Calculated properties

DFT-r2SCAN run on Ga3Fe (P42/mnm), Hf_Fe defect, 1/8 substitution finished: lattice constant a = 6.257 Å, lattice constant c = 6.703 Å, mean distance from the doped site to its 9 nearest neighbours = 2.600 Å, change in volume per atom = 5.583 %
DFT-PBEsol run on InSr2As2(100) (Cmc21), thickness t = 8.6 Å finished: surface energy = 0.61 J/m²
DFT-PBEsol run on Cs2CO3 (P21/c) finished: lattice constant a = 6.113 Å, lattice constant b = 10.32 Å, lattice constant c = 8.001 Å, β of the conventional cell = 96.08 °
DFT-r2SCAN run on Ni2KSe2 (I4/mmm) finished: density = 5.236 g/cm³, mean distance to the nearest neighbour = 2.562 Å, mean distance from Se to its 4 nearest neighbours = 2.358 Å
rVV10 run on TiGe2(0001) (P6222), thickness t = 11.3 Å (remark: doubtful: it includes the strain energy of another functional's geometry) finished: surface energy = 1.51 J/m²
SevenNet-l3i5 (machine-learned potential) run on AgCs3F4 (Immm), neutral v_Cs defect (8-fold site), 32-atom cell, chemical potentials of the pure elements finished: defect formation energy = 3.41 eV
DFT-HSE06 run on WZr3N6 (Cmc21), neutral W_i defect, 40-atom cell, chemical potentials of the pure elements (remark: doubtful: it includes the strain energy of another functional's geometry) finished: defect formation energy = 4.34 eV
r²SCAN+rVV10 run on Zn3Ni2PtZr3 (P-62m) finished: volume = 15.9 Å³ per atom
SevenNet-0 (machine-learned potential) run on Al3Ga3P4As2 (Cm), neutral Ga_As defect (site 2 of 2), 36-atom cell, chemical potentials of the pure elements finished: defect formation energy = 1.62 eV
HISS run on HfNiAs2(100) (P4/nmm), thickness t = 7.6 Å finished: density of states within about 0.2 eV of the Fermi level = 0.423 states/eV per atom
DFT-HSE06 run on Ga2SSe2 (Cm) finished: lattice constant a = 12.76 Å, lattice constant b = 3.785 Å, lattice constant c = 5.548 Å, density = 4.499 g/cm³, mean distance to the nearest neighbour = 2.349 Å, β of the conventional cell = 114.8 °
DFT-PBEsol run on Cu2Sb-type AlMnGe, Si_Mn defect, 1/8 substitution finished: substitution energy = 1.21 eV
MS-B86bl run on Ru2YbP2 (I4/mmm), neutral v_P defect, 25-atom cell, chemical potentials of the pure elements (remark: doubtful: it includes the strain energy of another functional's geometry) finished: defect formation energy = 4.52 eV
DFT-r2SCAN run on SnLa2MgO6(11-20) (R-3), thickness t = 5.7 Å finished: ionization potential = 6.01 eV
DFT-r2SCAN run on cubic TiBaO3 finished: volume = 12.7 Å³ per atom [measured: volume = 12.86 Å³/atom (diffraction)]
r²SCAN+rVV10 run on FeNb2Te3S3 (Cm) finished: net moment = 0.28 μB per atom